Computed values

With G0W0 with the Bethe-Salpeter equation (from r²SCAN), we obtain for monoclinic rubidium germanium chloride (P21/m, no. 11) a calculated optical gap E_opt from G_0W_0 plus the Bethe-Salpeter equation of 4.99 eV, a G0W0-BSE energy of the first direct exciton of 5.00 eV and a calculated exciton binding energy included in the optical gap of 1.13 eV. Experiment gives it an optical gap of 3.9 eV (powder, UV-visible absorption edge).
With G0W0 with the Bethe-Salpeter equation (from r²SCAN), we obtain for monoclinic Sr2PO3F3 (Cc, no. 9) (remark: estimated for the indirect exciton, with the direct one at 7.87 eV) a calculated optical gap E_opt from G_0W_0 plus the Bethe-Salpeter equation of 7.60 eV.
Calculations on orthorhombic YH2Cl (Cmcm, no. 63) with G0W0 with the Bethe-Salpeter equation (from r²SCAN) yield a calculated optical gap E_opt from G_0W_0 plus the Bethe-Salpeter equation of 3.95 eV, a G0W0-BSE energy of the first direct exciton of 3.95 eV and a calculated exciton binding energy included in the optical gap of 0.26 eV.
Calculations on rhombohedral TiP2O6 (R-3, no. 148) with G0W0 with the Bethe-Salpeter equation (from r²SCAN) yield a calculated optical gap E_opt from G_0W_0 plus the Bethe-Salpeter equation of 4.09 eV, a G0W0-BSE energy of the first direct exciton of 4.13 eV and a calculated exciton binding energy included in the optical gap of 0.61 eV.
Calculations on K2Ti2O5 (C2/m) with G0W0 with the Bethe-Salpeter equation (from r²SCAN) yield a calculated optical gap E_opt from G_0W_0 plus the Bethe-Salpeter equation of 4.40 eV, a G0W0-BSE energy of the first direct exciton of 4.43 eV and a calculated exciton binding energy included in the optical gap of 1.50 eV.
With G0W0 with the Bethe-Salpeter equation (from r²SCAN), we obtain for monoclinic Li2ZrO3 (C2/c) a calculated optical gap E_opt from G_0W_0 plus the Bethe-Salpeter equation of 5.73 eV, a G0W0-BSE energy of the first direct exciton of 5.75 eV and a calculated exciton binding energy included in the optical gap of 0.58 eV. Experimentally, it has a smallest direct gap of 5.5 eV (powder, UV-vis diffuse reflectance).
With G0W0 with the Bethe-Salpeter equation (from r²SCAN), we obtain for tetragonal Rb5LiO2S (P4/mmm, no. 123) a calculated optical gap E_opt from G_0W_0 plus the Bethe-Salpeter equation of 1.89 eV, a G0W0-BSE energy of the first direct exciton of 1.90 eV and a calculated exciton binding energy included in the optical gap of 0.77 eV.
With G0W0 with the Wannier-Mott model (from r²SCAN), we obtain for trigonal MgGaSe2Br (P3m1, no. 156) (remark: with the Wannier-Mott model standing in for that equation) a calculated optical gap E_opt from G_0W_0 plus the Bethe-Salpeter equation of 2.58 eV.